Compound, Space group, Case, Theory, Remark, Result, lab value
hexagonal Co1 Ga5 La3, P-62m, -, PET-OMat-S (machine-learned potential), -, bulk modulus 63 GPa, -
Ti4N3, I4/mmm, -, GFN1-xTB (tight binding), -, shear modulus (Hill average) 71.16 GPa; Young's modulus (Hill average) 192.0 GPa; elastic constant C11 294.1 GPa; elastic constant C12 174.6 GPa; elastic constant C13 182.3 GPa; elastic constant C33 251.6 GPa, -
PbMoO4, I41/amd, -, r2SCAN, -, volume 17.2 Å³/atom, PbMoO4 (I41/a): volume = 14.90 Å³/atom (diffraction)
orthorhombic Cu1 Mo1 O4, Cmcm, uniaxial strain ∥ [100]: +0.8%, HSE06, -, calculated band gap 3.48 eV, -
rhombohedral Be2 Mg3 Se2 Te3, R3m, (0001)-plane biaxial strain: -1%, r2SCAN+rVV10, -, mean electron mass 0.25 m_e, -
rhombohedral Al2 Au2 C3, R3m, -, PET-MAD-S 1.6 (machine-learned potential), -, energy of formation 0.78 eV/atom, -
monoclinic Ir1 Pd1 Pt2 Si4, Pm, (010)-plane biaxial strain: +1%, PET-OMAD-S (machine-learned potential), -, volume 14.7 Å³/atom, -
trigonal Ce2 Cl1 N1 O1, P3m1, -, PBEsol, -, density of states within about 0.2 eV of the Fermi level 2.116 states/eV per atom; spin polarisation near the Fermi level 92.14 %; shear modulus (Hill average) 40.33 GPa; Young's modulus (Hill average) 102.4 GPa; elastic constant C11 155.7 GPa; elastic constant C12 80.95 GPa, -
tetragonal Sc3 Zn4, I4/mmm, -, r2SCAN, -, energy of formation -0.24 eV/atom, -
tetragonal Ge4 Ir8 Li3 Mg1, I4/mmm, -, HSE06, -, density of states within about 0.4 eV of the Fermi level 0.168 states/eV per atom, -
monoclinic Ag2 Hg1 S2 Se2 Sn1, Cm, -, r2SCAN, doubtful, median energy of the optical transitions 3.210 eV, -
tetragonal Cd3 S1 Se3 Sn1, I4mm, -, MACE-MPA-0 (machine-learned potential), -, shear modulus (Hill average) 24.33 GPa; Young's modulus (Hill average) 63.58 GPa; elastic constant C11 93.06 GPa; elastic constant C12 31.54 GPa; elastic constant C13 35.52 GPa; elastic constant C33 103.8 GPa, -
orthorhombic Mo2 Nb1 Si2 V3, Pmm2, uniaxial strain ∥ [010]: +1.5%, r2SCAN+SOC, -, density of states within about 0.2 eV of the Fermi level 0.607 states/eV per atom, -
Mg4Rh2IrAu, R-3m, -, PBEsol, -, density of states within about 0.2 eV of the Fermi level 0.382 states/eV per atom, -
Cu3Au-type Ni3In, -, -, optB86b-vdW, -, net moment 0.18 μB/atom, -
orthorhombic Co4 Ni3 Pt1, Pmm2, (010)-plane biaxial strain: +2%, PBEsol, -, longest distance from Pt to its first shell of neighbours 2.644 Å; strain normal to the (010) plane -2.478 %, -
Sc2TiNbGe2, P-4m2, -, OFR2, doubtful: it includes the strain energy of another functional's geometry, energy of formation -0.74 eV/atom, -
oxyvanite (V3O5), -, pressure: 2.5 GPa, PBEsol, -, density of states within about 0.4 eV of the Fermi level 0.644 states/eV per atom; spin polarisation near the Fermi level 76.67 %; largest spin moment on one atom 1.625 μB, "V3O5 (P2/c) at ambient pressure: ordered moment = 1.28 μB (for V, 1.5 K, neutron powder diffraction)"
RuNi2Pt2Pd, P4/mmm, -2% biaxial strain in the (001) plane, SCAN+rVV10, -, net moment 0.37 μB/atom, -
CdAsI, P21/m, -1.5% biaxial strain in the (001) plane, LDA, -, "density of states within about 0.2 eV of the Fermi level 0.169 states/eV per atom; energy relative to the unstrained cell 2.031 meV/atom; mean in-plane stress, positive in tension -0.719 GPa", -
orthorhombic Rb3 Se1 Ta1 Te3, Cmc2_1, "Cm configuration, 40% heteroatomic pairs", r2SCAN, "doubtful: the cells may differ in a second way, such as a distortion that only some of them made, so their differences needn't come from the stated change", energy relative to the R3m order -0.002 meV/atom, -
tetragonal Fe1 Ni5, P4/mmm, -, AM05, -, net moment 0.94 μB/atom, -
tetragonal C1 F1 N1, I4mm, -, r2SCAN+D3(BJ), doubtful, volume 15.9 Å³/atom, -
HgScAu, Cmcm, -, HSE06, -, energy of formation -0.61 eV/atom, -
rhombohedral F6 Li2 Sn1, R3, with the lattice vectors of Li2PbF6, r2SCAN, doubtful, hole mass (harmonic mean over directions) 7.294 m_e, -
orthorhombic Ag1 Ba1 Lu1 S3, Cmcm, (001)-plane biaxial strain: -1%, r2SCAN, -, "hole mass (harmonic mean over directions) 0.612 m_e; energy relative to the unstrained cell 2.138 meV/atom; mean in-plane stress, positive in tension -1.236 GPa", -
cubic Cu1 In1 Ir1 Ti1, F-43m, -, RPA@r2SCAN, -, energy of formation -0.38 eV/atom, -
hexagonal Co4 Pd1 Pt3, P-6m2, -, PBEsol, -, net moment 1.10 μB/atom, -
cubic Pb1 U1, Pm-3m, -, PBEsol, -, calculated band gap 0.00 eV, -
cubic S2 Sn1, Fd-3m, pressure: 2 GPa, MN15-L, -, mean electron mass 0.38 m_e, -
monoclinic Ga4 Mn2 Rh1 Ru5, Cm, (010)-plane biaxial strain: +1%, PBEsol, not the ground state, lattice constant a 8.483 Å; lattice constant b 5.923 Å; lattice constant c 6.688 Å; density 10.39 g/cm³; mean distance to the nearest neighbour 2.547 Å; shortest distance from Ru to its first shell of neighbours 2.527 Å, -
tetragonal Ga2 Ge1 Ni12 Ta1, I4/mmm, (001)-plane biaxial strain: -4.5%, PET-MAD-S 1.6 (machine-learned potential), -, "energy relative to the unstrained cell 46.43 meV/atom; mean in-plane stress, positive in tension -16.14 GPa", -